Computed values

[DFT-r2SCAN] Ruddlesden-Popper strontium orthostannate [I4/mmm, No. 139]: effective mass of electrons = 0.36 m_0
[DFT-PBEsol] Li3Cr2Zn3 [P4mm]: magnetic moment per atom = 0.95 Bohr magnetons per atom
[DFT-PBE] InGaPAs [P3m1]: atomic volume = 25.1 Å³ per atom
[MACE-MPA-0 (machine-learned potential)] ordered CoGe0.25Si0.75 [R3, No. 146], +0.5% [0001] uniaxial strain: strain-induced change in total energy = 0.267 meV/atom, σ_uniaxial (tensile > 0) = 1.534 GPa
[DFT-PBEsol] B3Al3N4P2 [Cm, No. 8]: density = 2.997 g cm⁻³, average distance from each atom to its closest neighbor = 1.682 Å, a-axis length = 11.90 Å, b-axis length = 3.129 Å, unit-cell edge length c = 7.088 Å, angle β between the conventional lattice vectors a and c = 103.7 °
[rigid-ion Morse (force field)] ordered Mg0.75Zn0.25O [Pmm2, No. 25], under biaxial strain of -1.5% in the (010) plane: strain-induced change in total energy = 4.547 meV/atom, avg. in-plane stress (+ = tension) = -4.522 GPa
[PET-OMAD-S (machine-learned potential)] PbFCl-type lanthanum oxychloride, under biaxial strain of +4.5% in the (100) plane: strain-induced change in total energy = 11.26 meV/atom, avg. in-plane stress (+ = tension) = 0.072 GPa
[DFT (LDA)] RhCu3Al8 [C2, No. 5]: N(E) within ~0.4 eV of EF = 0.364 states/eV per atom
[DFT-PBE] bixbyite alumina [Ia-3, No. 206]: density = 3.744 g cm⁻³, average distance from each atom to its closest neighbor = 1.876 Å, a-axis length = 8.978 Å, mean Al-site bond distance (CN = 6) = 1.935 Å; vs measured: Al2O3 (hexagonal, R-3c): density = 3.99 g/cm³ (298 K)
[Stillinger-Weber (force field)] ordered Cd0.25Zn0.75S0.625Se0.375 [P3m1, No. 156], under biaxial strain of +1.5% in the (11-20) plane: strain-induced change in total energy = 3.964 meV/atom, avg. in-plane stress (+ = tension) = 1.861 GPa
[DFT-PBE] SiAs2O7 [P6_3/m, No. 176]: εs = 9.2
[SevenNet-0+D3(BJ) (machine-learned potential)] ordered AlP0.5As0.5 [R3m, No. 160]: C44 = 27.60 GPa, Hill-averaged Poisson ratio = 0.334, Vickers hardness (empirical model) = 4.915 GPa, longitudinal sound velocity vl (polycrystalline) = 6.504 km/s, transverse wave speed cT in a polycrystalline solid = 3.246 km/s, Debye temperature from elastic wave velocities = 390.0 K
[CHGNet 0.3.0 (machine-learned potential)] KAgBr2 [P-3m1, No. 164], under biaxial strain of +0.75% in the (0001) plane: strain-induced change in total energy = 0.235 meV/atom, avg. in-plane stress (+ = tension) = 0.164 GPa
[DFT (LDA)] HfNb5N6 [C2/m, No. 12], -2.4% [100] uniaxial strain: atomic volume = 10.4 Å³ per atom
[DFT-PBEsol] VSn2S6, freestanding sheet, biaxial strain ε∥ = -1%: average distance from each atom to its closest neighbor = 2.448 Å, separation of the outermost nuclei along the surface normal = 3.040 Å, minimum first-shell distance around Sn = 2.527 Å, d_max from Sn to its first coordination shell = 2.586 Å
[PET-OMat-S+D3(BJ) (machine-learned potential)] Y3InN4 [Cmmm]: atomic volume = 14.0 Å³ per atom
[PET-OMat-S (machine-learned potential)] Cs2KYCl6 [Fm-3m]: atomic volume = 36.4 Å³ per atom
[PET-OMAD-S (machine-learned potential)] SrTaP2Br [Ima2, No. 46]: formation energy from the elements = -0.86 eV/atom
[PET-OMAD-S (machine-learned potential)] RbAuSe [Cmcm]: atomic volume = 31.9 Å³ per atom; vs measured: volume = 31.76 Å³/atom (diffraction)
[DFT-PBE] MgCd3Zn2S6 [P3m1, No. 156], -1.5% [1-100] uniaxial strain: calculated minimum direct band gap = 1.308 eV
[DFT-r2SCAN] Cu2AgSn [Fm-3m, No. 225], +3% shear, axes [110] and [001]: N(E) within ~0.2 eV of EF = 0.207 states/eV per atom, average Fermi velocity = 12.97 10⁵ m/s, strain-induced change in total energy = 2.601 meV/atom, shear stress = 1.804 GPa
[DFT-PBEsol] lithium manganese phosphate [Pnma, No. 62], -1.5% [001] uniaxial strain (remark: not the ground state): a-axis length = 10.44 Å, b-axis length = 6.093 Å, unit-cell edge length c = 4.649 Å, density = 3.525 g cm⁻³, average distance from each atom to its closest neighbor = 1.706 Å, minimum first-shell distance around O = 1.532 Å; vs measured: LiMnPO4 (Pnma): a = 10.46, b = 6.1, c = 4.744 Å (diffraction, on the paper's own axes); unstrained LiMnPO4 (Pnma): density = 3.4 g/cm³ (theoretical (crystallographic) density)
[DFT-PBEsol] WNb2Mo3Co7 [R3m, No. 160], +1.5% (11-20) biaxial strain, out-of-plane dimension fixed: magnetic moment per atom = 0.16 Bohr magnetons per atom
[SevenNet-0 (machine-learned potential)] MgSO4 [Cmcm]: atomic volume = 11.5 Å³ per atom; vs measured: volume = 10.96 Å³/atom (4 K, diffraction)
[PBE+D3] NaBiSe2 [Fd-3m, No. 227]: effective mass of electrons = 0.24 m_0
[DFT-PBE] TiSeS, freestanding sheet (remark: doubtful): N(E) within ~0.2 eV of EF = 0.201 states/eV per atom
[mBJ] PbSc2B2O7 [R32], +2% uniaxial strain along [0001]: calculated minimum direct band gap = 5.766 eV
[PBE+D3(BJ)] ordered In0.75Ga0.25Se [P3m1, No. 156]: effective mass of electrons = 0.08 m_0
[DFT-PBE] ZrTiS4 [P4/nbm] (remark: doubtful: the gap is so narrow that the bands may be inverted): hole effective mass (harmonic mean over directions) = 1.224 m_0
[DFT-PBE] sodium orthosilicate [P-1, No. 2], -3% [010] uniaxial strain: strain-induced change in total energy = 3.411 meV/atom, σ_uniaxial (tensile > 0) = -2.720 GPa
[DFT-PBEsol] copper gallium diselenide [P6_3/mmc, No. 194]: N(E) within ~0.2 eV of EF = 0.054 states/eV per atom
[DFT-PBEsol] Mn2GaB2 [Cmmm, No. 65]: magnetic moment per atom = 0.15 Bohr magnetons per atom